r2SCAN meta-GGA run on Nb3MoTe6OF23 (P1) finished: clamped-ion permittivity ε_∞ computed with the r2SCAN functional = 3.30
r2SCAN meta-GGA run on hafnium silicon telluride (HfSiTe) (P4/nmm) finished: V/N = 23.0 Å3/atom [experiment: volume 21.84 Å³/atom (diffraction)]